r²SCAN+U gives Mo2FeFrO8 (P-3) an average volume per atom of 19 A^3/atom.
r²SCANh predicts that CrBeF4 (C2/c) has a calculated direct gap Eg^dir of 4.54 eV and a crystallographic density Dx of 2.79 g/cm³.
PET-MAD predicts that BeW2B2 (Immm) (temperature: 1600) has an average linear CTE (300–1600 K, MD with a universal MLIP) of 9.5 ×10⁻⁶ K⁻¹ and an axial CTE anisotropy α_max − α_min (300–1600 K, universal MLIP MD) of 3.1 ×10⁻⁶ K⁻¹.
r²SCAN+rVV10 gives Ge5As2Te2 (P-3m1) a magnetic moment of 0.0 μB per atom.
DFT (PBE) predicts that IrOs8B (P-6m2) has an E_f of 0.0 eV atom⁻¹.
r²SCAN+U, with Eu²⁺ and U = 5 eV gives EuS3 (Aea2) a r2SCAN+U energy of the lowest unoccupied 4f state of 9.2 eV and a position of the highest occupied 4f level (r2SCAN+U) of -1.1 eV.
When As2S3 (P21/c) is measured, the formation enthalpy is -91.6 kJ/mol, or -0.19 eV/atom (orpiment, 298.15 K). r²SCAN+D4 gives orpiment (As2S3) (P2_1/c) an E_f of -0.2 eV atom⁻¹.
r²SCAN+rVV10 gives Cs3SeS2 (P-62m) a crystallographic density Dx of 3.74 g/cm³, a formation energy ΔEcp relative to the most competing phases of 23 meV per atom and a cohesive energy of 3.01 eV atom⁻¹.
DFT (r2SCAN) predicts that Th3RhIr2P3 (P63/mmc) has an average volume per atom of 20 A^3/atom.
DFT (r2SCAN) predicts that Ba3SrHg2 (P4/mmm) has an average volume per atom of 44 A^3/atom.
hybrid DFT (HSE06) gives Cd2B2O5 (P-1) an E_f of -1.9 eV atom⁻¹.
hybrid DFT (HSE06) gives NbKF6 (Fm-3m) a calculated direct gap Eg^dir of 7.75 eV.
DFT (PBE) predicts that Bi2Hg2PdLi (F222) has a crystallographic density Dx of 11.15 g/cm³, a cohesive energy of 2.01 eV atom⁻¹ and a Fermi-level density of states of 0.31 per eV per atom.
DFT (r2SCAN) gives antiperovskite AuCa3N a shear modulus G of 32 GPa and a modulus of elasticity in tension of 81 GPa.
hybrid DFT (HSE06) gives AuTlS2 (P4/mbm) a magnetic moment of 0.0 μB per atom.
DFT (r2SCAN) gives AlTcSi (Fdd2) a calculated band gap of 1.1 eV.
DFT (r2SCAN) predicts that Rh6NbDy (Fm-3m) has an average volume per atom of 15 A^3/atom.
DFT (r2SCAN) predicts that AuRbF2 (Pa-3) has a B0 of 16 GPa.
DFT (r2SCAN) predicts that Li2KCsBr4 (I-4) has an E_f of -1.8 eV atom⁻¹.
hybrid DFT (HSE06) gives RuVP (Pnma) a calculated band gap of 0.0 eV.
r²SCAN+rVV10 gives Cs2Ag2HfS4 (C222) a crystallographic density Dx of 5.11 g/cm³, a formation energy ΔEcp relative to the most competing phases of -2 meV per atom and a cohesive energy of 4.22 eV atom⁻¹.
In experiments on InBa3S4Cl (I4/mcm), the volume is 27.93 Å³/atom (296 K, diffraction). r²SCAN+rVV10 predicts that InBa3S4Cl (I4/mcm) has an average volume per atom of 28 A^3/atom.
DFT (r2SCAN) gives Al6Pd3Co (P3m1) a crystallographic density Dx of 5.88 g/cm³, a formation energy ΔEcp relative to the most competing phases of 38 meV per atom, a cohesive energy of 4.54 eV atom⁻¹ and a Fermi-level density of states of 0.31 per eV per atom.
r²SCAN+U+rVV10 gives NiAlO6H6 (P1) a crystallographic density Dx of 3.37 g/cm³ and a formation energy ΔEcp relative to the most competing phases of 53 meV per atom.
DFT (PBE) gives YCrB2O6 (R-3) a crystallographic density Dx of 4.13 g/cm³, a formation energy ΔEcp relative to the most competing phases of 14 meV per atom and a cohesive energy of 6.58 eV atom⁻¹.
DFT (r2SCAN) predicts that PtF2 (Pbca) has a magnetic moment of 0.0 μB per atom.
As measured, BeSiN2 (Pna21) has a density of 3.24 g/cm³ (298 K, X-ray). hybrid DFT (HSE06) predicts that wurtzite-derived BeSiN2 has a calculated direct gap Eg^dir of 6.66 eV, a crystallographic density Dx of 3.26 g/cm³ and a formation energy ΔEcp relative to the most competing phases of -141 meV per atom.
Measurements on TlF3 (Pnma) find a density of 8.65 g/cm³ (298 K). DFT (PBE) predicts that TlF3 (Im-3) (spin-unpolarized) has a crystallographic density Dx of 5.86 g/cm³ and a cohesive energy of 3.13 eV atom⁻¹.
DFT (r2SCAN) predicts that In2MgF4 (Imm2) has an E_f of -2.6 eV atom⁻¹.
DFT (r2SCAN) gives orthorhombic NaBF4 a calculated band gap of 9.1 eV.
r²SCAN+U predicts that VTiLiO4 (P4_1) (element: Li) has a max. Li insertion strain (fully filled) of 0.4 %, an average Li intercalation voltage of 1.71 V and a Li insertion capacity of 152 mAh/g.
r²SCAN+U predicts that CoLiK2F6 (C2/m) has a calculated band gap of 2.3 eV.